Computed values

formula	symmetry	case	experimental value	theory	remark	result
YbZrS$_2$F$_2$	P4mm	fixed EuZrS$_2$F$_2$ cell	-	PBEsol	doubtful	density of electronic states g(E) within roughly 0.2 eV on either side of the Fermi level 0.082 states/eV per atom
BiMnO$_3$ (bismuth manganite)	R3c	-	BiMnO3 (phase not stated): saturation moment per atom = 0.72 μB (bulk, low temperature, per perovskite unit cell)	vdW-DF-C09	-	net magnetization 0.80 Bohr magnetons per atom
V4O3F9	C2	-	-	r2SCAN	-	largest single-site spin moment (m$_{max}$) 1.450 μ_B
CoAl$_3$	Pm-3m	ε = +2.4% along [111], all other strain components zero	-	EAM (force field)	-	E$_{strain}$ 3.503 meV/atom; uniaxial tensile stress (negative in compression) 3.123 GPa
ordered YSc$_{0.5}$Ga$_{0.5}$N$_2$	R-3m	-	-	r2SCAN	doubtful: it includes the strain energy of another functional's geometry	ΔE$_f$ -1.48 eV per atom
Ga$_2$NP	P3m1	+1.5% (0001) biaxial strain	-	SevenNet-l3i5 (machine-learned potential)	-	cell volume per atom 16.6 Å³ per atom
Nb8C5N	Cmmm	-1% biaxial strain in the (010) plane	-	LDA	-	maximum first-shell bond length around nitrogen 2.160 Å; (010) out-of-plane strain 0.570 %
Mo$_6$Co$_7$ μ phase	-	+1.6% (0001) biaxial strain	-	WC	-	density of electronic states g(E) within roughly 0.4 eV on either side of the Fermi level 1.186 states/eV per atom; spin polarisation in the vicinity of the Fermi level -6.23 %; largest single-site spin moment (m$_{max}$) 1.117 μ_B
NbWMo	Fmm2	+2.4% (001) biaxial strain	-	PBEsol	-	cell volume per atom 16.5 Å³ per atom
ordered Sn$_{1.5}$Ge$_{3.5}$C	Cm	-	-	rSCAN	doubtful	density of electronic states g(E) within roughly 0.4 eV on either side of the Fermi level 0.122 states/eV per atom
Ge$_2$ZnO$_3$	C2/m	-	-	SevenNet-l3i5 (machine-learned potential)	doubtful: it relaxed to a cell whose proportions differ from the given one's by over 8%	cell volume per atom 14.9 Å³ per atom
Cs4HFBr2	Cmmm	-3.6% biaxial strain in the (010) plane, other dimensions held	-	PBE	doubtful	harmonic average of the effective mass of holes over crystal directions 5.646 m₀
ZrSiO$_4$ (zirconium orthosilicate)	P2$_1$/c	-	ZrSiO4 (I41/amd): volume = 10.94 Å³/atom (diffraction)	PBEsol	-	cell volume per atom 10.0 Å³ per atom
Cs2PbCdBr6	Pmm2	on the lattice of Cs2PbZnBr6	-	LDA	-	theoretical electronic band gap 1.79 eV
Co3Ni4Cu3	P3m1	-2% biaxial strain in the (0001) plane	-	PBEsol	-	density of electronic states g(E) within roughly 0.2 eV on either side of the Fermi level 0.908 states/eV per atom; spin polarisation in the vicinity of the Fermi level -55.53 %; largest single-site spin moment (m$_{max}$) 1.701 μ_B; E$_{strain}$ 12.50 meV/atom; average in-plane normal stress (+ tensile, − compressive) -9.736 GPa
W$_3$Mo$_3$PtAg	Pmmm	-	-	r2SCAN+SOC	-	ΔE$_f$ 0.26 eV per atom